formula & space group & system & functional & remark & top zone-centre optical mode [1/cm] & experiment \\
\hline
SnPbTe$_2$ & P4/mmm, no. 123 & [100] axis strained uniaxially by -0.75% & vdW-DF & without LO-TO splitting & 62 & unstrained Pb0.5Sn0.5Te (alloy, cubic rocksalt, Fm-3m): highest zone-centre phonon 29.04 cm⁻¹ (5 K, inelastic neutron scattering) \\
HfSSe & P-3m1 & - & PBE+D3(BJ) & without LO-TO splitting & 319 & - \\
rock salt CsF & - & - & PET-MAD-S 1.6 (machine-learned potential) & without LO-TO splitting & 128 & CsF (Fm-3m): highest zone-centre phonon 127 cm⁻¹ (film, far-infrared transmission) \\
AlAu & Fd$\bar{3}$m, no. 227 & - & DFT-LDA & without LO-TO splitting & 221 & - \\
monoclinic InSe & C2/m & +2.4% biaxial strain in the (001) plane & r2SCAN+rVV10 & without LO-TO splitting & 209 & unstrained InSe (gamma (layered), R3m): highest zone-centre phonon 227 cm⁻¹ (Raman) \\
ZrTi$_2$SrO$_6$ & P4/mmm, no. 123 & - & MACE-MPA-0 (machine-learned potential) & without LO-TO splitting & 764 & - \\
Mg3SSe2 & I-4m2 & - & r²SCAN & without LO-TO splitting & 359 & - \\
CdAgYEr & F$\bar{4}$3m, no. 216 & - & PET-OMat-S (machine-learned potential) & without LO-TO splitting & 132 & - \\
WC-type TaN & - & (0001) plane strained biaxially by +1% & GGA-PBE & without LO-TO splitting & 519 & - \\
CdTe & - & [001] axis strained uniaxially by -0.8% & MACE-MPA-0 (machine-learned potential) & without LO-TO splitting & 125 & unstrained CdTe (F-43m): highest zone-centre phonon 141 cm⁻¹ (Raman scattering) \\
PbZnS2 & P3m1 & - & GGA-PBE & without LO-TO splitting & 290 & - \\
HfNbO4 & I41md & - & SevenNet-l3i5 (machine-learned potential) & without LO-TO splitting & 692 & - \\
RuRh2Ni3Al6 & Pmm2 & - & SevenNet-0 (machine-learned potential) & without LO-TO splitting & 376 & - \\
Se & P3$_1$21, no. 152 & (0001) plane strained biaxially by +1.5% & PET-OMat-S+D3(BJ) (machine-learned potential) & without LO-TO splitting & 210 & unstrained Se (trigonal, P3121): highest zone-centre phonon 237 cm⁻¹ (A1 mode, Raman scattering) \\
ZnCu$_2$Ni & P4/mmm, no. 123 & [001] axis strained uniaxially by -1.5% & PET-OMAD-S (machine-learned potential) & without LO-TO splitting & 261 & - \\
HgCaMg$_2$Te$_4$ & R3m, no. 160 & - & SevenNet-l3i5 (machine-learned potential) & without LO-TO splitting & 212 & - \\
4H-SiC & P6$_3$mc, no. 186 & (0001) plane strained biaxially by -0.5% & GGA-PBEsol & without LO-TO splitting & 911 & unstrained SiC (3-layer polytype, F-43m): highest zone-centre phonon 795 cm⁻¹ (Raman) \\
SnLiSb & Cmc2$_1$, no. 36 & - & PET-OMAD-S (machine-learned potential) & without LO-TO splitting & 244 & - \\
ordered Na$_{0.5}$Li$_{0.5}$Ta$_{0.5}$Nb$_{0.5}$O$_3$ & R3, no. 146 & - & SevenNet-0 (machine-learned potential) & without LO-TO splitting & 887 & - \\
NaI & Fm$\bar{3}$m, no. 225 & +2.4% (110) biaxial strain, out-of-plane dimension fixed & GGA-PBEsol & without LO-TO splitting & 109 & NaI (Fm-3m): highest zone-centre phonon 115 cm⁻¹ (film, far-infrared transmission) \\
zinc blende HgSe & - & (001) plane strained biaxially by +4.5% & GGA-PBE & without LO-TO splitting & 111 & unstrained HgSe (F-43m): highest zone-centre phonon 133 cm⁻¹ (90 K, Raman scattering) \\
fluorite-type NiSi$_2$ & - & [110] axis strained uniaxially by -0.75% & GGA-PBE & without LO-TO splitting & 320 & - \\
In$_3$Au$_2$ & C2/m, no. 12 & - & GGA-PBEsol & without LO-TO splitting & 142 & - \\
GaAs & - & applied [110]–[001] shear of +1.5% & PBE+D3 & without LO-TO splitting & 265 & unstrained GaAs (F-43m): highest zone-centre phonon 269.1 cm⁻¹ (polycrystal, 295 K, micro-Raman) \\
Hg$_3$Cd$_3$Se$_2$Te$_4$ & P3m1, no. 156 & - & PET-MAD-S 1.6 (machine-learned potential) & without LO-TO splitting & 182 & - \\
InBAsSb & Pmm2, no. 25 & - & GGA-PBE & without LO-TO splitting & 616 & - \\
Sr$_4$As$_2$O & I4/mmm, no. 139 & - & GGA-PBE & without LO-TO splitting & 337 & - \\
GaSb & - & - & GGA-PBE & without LO-TO splitting & 218 & highest zone-centre phonon 226 cm⁻¹ (by Raman scattering, on a bulk sample) \\
ordered GaTe$_{0.5}$Se$_{0.5}$ & R3m, no. 160 & (0001) plane strained biaxially by +2% & SevenNet-0+D3(BJ) (machine-learned potential) & without LO-TO splitting & 257 & - \\
AlIn$_2$AsSb$_2$ & P3m1, no. 156 & - & GGA-PBEsol & without LO-TO splitting & 312 & - \\
ordered Cd$_{0.25}$Zn$_{0.75}$S$_{0.75}$Se$_{0.25}$ & P3m1, no. 156 & (0001) plane strained biaxially by +1.5% & GGA-PBEsol & without LO-TO splitting & 331 & - \\
α-HgI2 & P42/nmc & -2.4% biaxial strain in the (001) plane & PBE+D3(BJ) & without LO-TO splitting & 137 & unstrained HgI2 (red, P42/nmc): highest zone-centre phonon 144 cm⁻¹ (single crystal, B1g mode; some weaker modes not observed, Raman) \\